Computed values

Formula & Symmetry & Case & measured & Functional & Remark & Result \\
\hline
Bi & P63/mmc & - & Bi (R-3m): volume = 35.38 Å³/atom (diffraction) & MACE-MPA-0 (machine-learned potential) & - & atomic volume 31.7 Å³ per atom \\
LuNi2B2C & I4/mmm & (110)-plane biaxial strain: +0.5% & unstrained LuNi2B2C (I4/mmm): a = 3.472 Å (298 K) & PBE & - & cell length a 3.481 Å; cell length c 10.59 Å; density 8.439 g/cm^3; average nearest-neighbor distance ⟨dNN⟩ 1.852 Å; minimum first-shell distance around C 1.495 Å; distance from carbon to the furthest atom in its first coordination sphere 1.495 Å \\
Gd2Au2GaBi & P-6m2 & - & - & PBEsol+U & - & magnetic moment 2.49 Bohr magnetons per atom \\
ordered Ga0.5Al0.5N & P3m1 & ordered P3m1 structure with 50% unlike-atom pairs & - & PET-MAD-S 1.6 (machine-learned potential) & - & relative energy vs. the P3m1 ordering with 33% heteroatomic pairs -0.271 meV atom⁻¹ \\
SbBiO4 & Cmcm & - & SbBiO4 (C2/c): volume = 12.86 Å³/atom (293 K, diffraction) & rSCAN & - & atomic volume 13.6 Å³ per atom \\
CaAl2C2 & P2/m & - & - & PBE & - & average DOS within approximately ±0.2 eV of the Fermi level 0.274 states/eV per atom \\
ordered KCd0.5Hg0.5F3 & P4/mmm & pressure: 4.5 GPa & - & PBEsol & - & atomic volume 16.7 Å³ per atom \\
Sc2GaN3 & P-3m1 & (0001)-plane biaxial strain: +0.5% & - & HSE06 & - & calculated energy band gap 1.88 eV \\
D023 Pd3Tl & - & (110)-plane biaxial strain: +1.5% & - & PBEsol & - & out-of-plane strain normal to (110) -1.640 % \\
KScCo2O6 & P4/mmm & lattice fixed to that of KYCo2O6 & - & PBEsol & - & magnetic moment 0.30 Bohr magnetons per atom \\
ordered GaAs0.75P0.25 & Cm & (001)-plane biaxial strain: -1% & GaAs0.75P0.25 (alloy, F-43m): band gap = 1.72 eV (film, photoluminescence) & HSE06@PBE & - & calculated lowest direct band-gap energy E_dir 1.504 eV \\
KYCoO3 & Imm2 & - & - & PBEsol & - & ΔEf -1.98 eV per atom \\
CoNiSi4 & P4/mmm & (001)-plane biaxial strain: +2% & - & r²SCAN & - & average DOS within approximately ±0.2 eV of the Fermi level 0.165 states/eV per atom \\
CeNiSn & P63/mmc & at 1 GPa & - & r²SCAN & - & cell length a 4.442 Å; cell length c 7.631 Å; density 8.089 g/cm^3; average nearest-neighbor distance ⟨dNN⟩ 2.775 Å; minimum first-shell distance around Sn 2.564 Å; distance from tin to the furthest atom in its first coordination sphere 2.564 Å \\
L12 CuNi3 & - & pressure: 6 GPa & - & r²SCAN & doubtful & magnetic moment 0.42 Bohr magnetons per atom \\
TaNbO5 & P21/m & +2.25% [100]/[010] shear strain & - & PET-OMat-S (machine-learned potential) & - & energy difference ΔE with respect to the unstrained lattice 1.207 meV atom⁻¹; shear stress 1.183 GPa \\
ordered Ge0.4Si0.6 & R3m & (0001)-plane biaxial strain: +3% & - & PET-OMat-S (machine-learned potential) & - & atomic volume 22.7 Å³ per atom \\
ordered HfS0.5Se1.5 & P3m1 & uniaxial strain ε = +2.4% along [11-20] & - & LDA & doubtful: the gap is so narrow that the bands may be inverted & average electron effective mass 0.43 m0 \\
ordered ZnS0.75Se0.25 & P3m1 & - & - & RPBE & - & lowest optical phonon frequency at Γ (imaginary shown as negative) 48.86 1/cm \\
GeZrTi2O8 & Imm2 & - & - & SevenNet-0 (machine-learned potential) & - & ΔEf -2.73 eV per atom \\
ordered Mg0.25Zn0.75O & P3m1 & (0001)-plane biaxial strain: -1.6% & Mg0.25Zn0.75O (alloy, P63mc): band gap = 3.83 eV (film, optical absorption) & GW (G0W0 from PBEsol) & - & calculated lowest direct band-gap energy E_dir 2.498 eV \\
zincblende Si0.5Sn0.5 & - & - & - & r²SCAN & - & mh* (harmonic average over directions) 0.110 m0; arithmetic mean of the Voigt and Reuss shear moduli 42.29 GPa; E_VRH 103.9 GPa; stiffness matrix element C11 104.7 GPa; stiffness matrix element C12 43.22 GPa \\
AuCu5I6 & P3m1 & (11-20)-plane biaxial strain: -2% & - & GFN1-xTB (tight binding) & - & calculated energy band gap 1.93 eV \\
ordered Sc0.5Al0.5N & P4/mmm & - & - & PBEsol & - & stiffness matrix element C33 404.6 GPa; stiffness matrix element C44 201.3 GPa \\
TiSn3S4Se4 & C2/m & uniaxial strain ε = -1.2% along [001] & - & r²SCAN & - & cell length a 12.60 Å; unit cell dimension b 7.701 Å; cell length c 7.235 Å; density 4.790 g/cm^3; average nearest-neighbor distance ⟨dNN⟩ 2.559 Å; minimum first-shell distance around S 2.459 Å \\
CuPt-ordered In0.5Ga0.5As & R3m & - & - & PBE & - & atomic volume 27.0 Å³ per atom \\
AgTe & F-43m & - & - & PW91 & doubtful: it includes the strain energy of another functional's geometry & E − E(Pnma) 98.72 meV atom⁻¹ \\
Ge2SiN4 & Pm & - & - & PBEsol & - & calculated lowest direct band-gap energy E_dir 2.949 eV \\
TiMoSi2 & P21/m & uniaxial strain ε = -2.4% along [001] & - & MACE-MPA-0 (machine-learned potential) & doubtful: it relaxed to a cell whose proportions differ from the given one's by over 8% & energy difference ΔE with respect to the unstrained lattice 3.435 meV atom⁻¹; uniaxial tensile stress (negative in compression) -3.028 GPa \\
wurtzite BeO & - & - & band gap = 10.6 eV & GW (G0W0 from PBE) & - & calculated energy band gap 10.38 eV \\
NbCrAl & Amm2 & - & - & PBE & - & largest single-site spin moment (m_max) 0.000 Bohr magnetons \\
Mg14AlSb & P-6m2 & -3.6% biaxial strain in (10-10), no Poisson relaxation & - & PBE & doubtful & average DOS within approximately ±0.4 eV of the Fermi level 0.371 states/eV per atom; energy difference ΔE with respect to the unstrained lattice 18.70 meV atom⁻¹ \\